Calculated properties

- intermetallic Au2NiSn (P4/mmm): WC (remark: doubtful) ⟨v_F⟩ 5.862 10⁵ m/s
- strontium copper antimonide (SrCuSb) (P4/nmm): r²SCAN near-Fermi-level density of states (DOS, window half-width ≈ 0.2 eV) 0.101 states/eV per atom
- Sn3GeSi2 (C222_1): HSEsol calculated bandgap energy 0.82 eV
- Cu5FCl4 (I4/mmm): GFN1-xTB (tight binding) elastic modulus C33 137.2 GPa, elastic modulus C44 1.85 GPa, polycrystalline Poisson's ratio ν (Hill average) 0.448
- intermetallic TiFeGa (I4mm): GGA-PBEsol magnetic moment per atom 0.31 μB per atom
- potassium copper phosphide (K4CuP2) (R-3m): PET-OMat-S (machine-learned potential) (remark: without LO-TO splitting) highest Γ-point phonon frequency 393 cm⁻¹
- mercury sulfide (P3m1): r2SCANh+SOC mean atomic volume 25.5 Å³/atom [measured: HgS (F-43m): volume 25.05 Å³/atom (diffraction)]
- SnTi3C2Se2 (P3m1), at 2 GPa: r²SCAN mean atomic volume 15.2 Å³/atom
- intermetallic HfCo8 (I4/mmm): MACE-MPA-0 (machine-learned potential) B_0 176 GPa
- lithium lanthanum niobium oxide (LiLa2NbO6) (R3): GGA-PBEsol formation energy per atom -3.15 eV per atom
- intermetallic La2Rh3Hg (R-3m): r²SCAN elastic modulus C33 207.2 GPa, elastic modulus C44 27.65 GPa, polycrystalline Poisson's ratio ν (Hill average) 0.366, v_L (polycrystal) 3.943 km s⁻¹, transverse wave speed c_T in a polycrystalline solid 1.812 km s⁻¹, Debye characteristic temperature from elastic data 223.4 K
- Sn4Si3Ge (P3m1), -1.5% biaxial strain in the (0001) plane: GGA-PBEsol (remark: doubtful: the gap is so narrow that the bands may be crossed or inverted) calculated direct band gap 0.216 eV